* zirconium titanate (ZrTiO4) [C2/m, No. 12], (100) face, slab thickness = 15.2 Å: GGA-PBEsol surface energy per unit area 1.19 J/m2
* magnesium silicon phosphide (MgSiP2) [Pna21, No. 33], (010) face, slab thickness = 12.1 Å: HSE06@PBE computed bandgap 2.43 eV [experimental value: bulk MgSiP2 (chalcopyrite, I-42d): band gap 2.34 eV (UV-vis-NIR transmittance)]
* TaRu2Al [P4/mmm, No. 123]: GGA-PBEsol lattice constant a 3.086 angstrom, lattice parameter c 6.040 angstrom, density ρ 11.84 g/cm3, mean distance to the closest neighbouring atom 2.645 angstrom, shortest nearest-neighbor distance 2.637 angstrom
* CdHg2S3 [P3m1, No. 156], (11-20) face, slab thickness = 4.2 Å: GGA-PBEsol mean distance to the closest neighbouring atom 2.451 angstrom, separation of the film's two opposite outermost atomic planes 2.473 angstrom, shortest nearest-neighbor distance 2.450 angstrom
* SrCd2Sb2 [P-3m1, No. 164], (11-20) face, slab thickness = 4.7 Å: PET-MAD-S 1.6 (machine-learned potential) surface energy per unit area 0.52 J/m2
* 2H-germanium, biaxially strained by -2% in the (0001) plane: GGA-PBE lattice constant a 3.983 angstrom, lattice parameter c 6.739 angstrom [experimental value: Ge (P63/mmc): a = 3.986, c = 6.577 Å (nanostructure, synchrotron X-ray diffraction)]
* tetragonal barium tetrafluorostannate, two-dimensional (2D) nanosheet, 1-layer slab: PBEsol+D3 conduction band minimum below the vacuum level 1.46 eV
* Ag3PO4 [P-43n], neutral H interstitial, 32-atom cell: GGA-PBEsol displacement d_max of the most displaced host atom 0.280 angstrom
* Al4P3As [Cm], (010) surface, 9.8 Å film: PBE+D3(BJ) (remark: doubtful: it includes the strain energy of another functional's geometry) surface energy per unit area 1.10 J/m2
* La4AgHgCu2Sb8 [I-42m, No. 121]: GGA-PBE E_form -0.70 eV/atom
* WNbS3Te [P3m1, No. 156]: PBE+D3(BJ) lattice constant a 3.228 angstrom, lattice parameter c 12.76 angstrom
* CdPtF6 [R-3, No. 148], Au_Cd defect, substitution level 1/4: r²SCAN net spin magnetic moment per cell 1 μ_B, largest atomic spin magnetic moment 0.540 μ_B
* HfW2MoN4 [Pm]: rVV10 N(E) within ~0.4 eV of E_F 0.402 states/eV per atom
* HfO2 [Pca21], N substituting for O (3-fold site), 1 in 16: GGA-PBE net spin magnetic moment per cell 1 μ_B, largest atomic spin magnetic moment 0.591 μ_B
* GaAl3N4 [Pm, No. 6]: GGA-PBEsol direction-averaged optical dielectric constant 4.837, long-wavelength index of refraction (isotropic average) 2.199
* Ni2GeSi [Pmc21, No. 26], (010) face, slab thickness = 16.9 Å: LDA E_vac − E_F 4.70 eV